DFT results

Task: estimate the GGA-PBE result for ScInN2 (P4/mmm, tetragonal).
Answer: V/N 12.3 Å³/atom

Q: What does optB88-vdW give for TaNbCN (R3m, rhombohedral)?
A: The D(E) averaged from about 0.2 eV below to about 0.2 eV above EF is 0.290 states/eV per atom and the mean Fermi speed is 7.790 10⁵ m/s.

Q: What does MACE-MPA-0 (machine-learned potential) give for 4H diamond (carbon) (P6_3/mmc, hexagonal)?
A: The V/N is 5.8 Å³/atom.
In the lab, C (Fd-3m) shows a volume of 5.67 Å³/atom (293 K, diffraction).

Q: What does PET-OMAD-S (machine-learned potential) give for AgMgZn (Cmcm, orthorhombic)?
A: The maximum zone-centre phonon frequency ω_max of the modelled cell is 375.9 1/cm.

Task: estimate the DFT-LDA result for the (001) surface of Ni3Al4 (C2/m) (18.6 Å film).
Answer: D(E) averaged from about 0.2 eV below to about 0.2 eV above EF 0.389 states/eV per atom

Task: estimate the GGA-PBEsol result for the (100) surface plane of Na2MgCl4 (Pbam, orthorhombic) (13.7 Å film).
Answer: EA 2.76 eV

Task: estimate the MACE-MPA-0 (machine-learned potential) result for a neutral native Al interstitial (Al_i) in ScAlN2 (R3m, rhombohedral) (28-atom cell, from the pure elements).
Answer: E_form 1.86 eV

Task: estimate the GGA-PBEsol result for the (010) surface of CoNi2Al3 (P21/m) (8.0 Å film).
Answer: vacuum work function 4.87 eV

Q: What does PET-MAD-S 1.6 (machine-learned potential) give for In5PAs4 (R3m, rhombohedral)?
A: The elastic stiffness constant C44 is 21.40 GPa, the Poisson's ratio (Voigt–Reuss–Hill average) is 0.311, the empirically estimated Vickers hardness is 3.734 GPa, the longitudinal acoustic velocity (polycrystalline average) is 4.092 km s⁻¹, the vt (polycrystal) is 2.141 km s⁻¹ and the elastic-constant Debye temperature TD is 235.2 K.

Task: estimate the PET-OMat-S+D3(BJ) (machine-learned potential) result for a free-standing 2D crystal of Sb4SeTe5 (C2/m, monoclinic) (2 layers).
Answer: cleavage energy 0.40 J/m^2

Q: What does MACE-MPA-0 (machine-learned potential) give for the (010) surface of Ga3PAs2 (Imm2) (17.8 Å film)?
A: The specific surface energy is 0.58 J/m^2.

Q: What does PW91 give for the (111) surface plane of L12 PtNi3 (8.4 Å film)?
A: The D(E) averaged from about 0.2 eV below to about 0.2 eV above EF is 1.662 states/eV per atom, the spin polarisation of the electronic states near the Fermi level is -79.70 % and the largest atomic spin magnetic moment is 0.793 Bohr magnetons.

Task: estimate the optB86b-vdW result for the (001) surface of TaW2 (Fmmm) (13.6 Å film) (remark: doubtful: it includes the strain energy of another functional's geometry).
Answer: specific surface energy 3.59 J/m^2

Task: estimate the PBE0@PBE result for the (010) surface plane of InGa5As6 (Cm, monoclinic) (18.2 Å film).
Answer: theoretical Eg (direct) 1.966 eV

Q: What does r²SCAN give for the neutral Ti vacancy (V_Ti) (site 1 of 3) in Ti3HfCN3 (R3m, rhombohedral) (under +4.5% of biaxial strain in the (0001) plane, 32-atom cell)?
A: The D(E) averaged from about 0.4 eV below to about 0.4 eV above EF is 0.295 states/eV per atom.

Q: What does optB88-vdW give for S-site Cl (Cl_S) (next to 2 Hf and 1 Zr) in a sheet of HfZrS2Te2 (1 in 12) (remark: doubtful)?
A: The vacuum work function is 4.81 eV.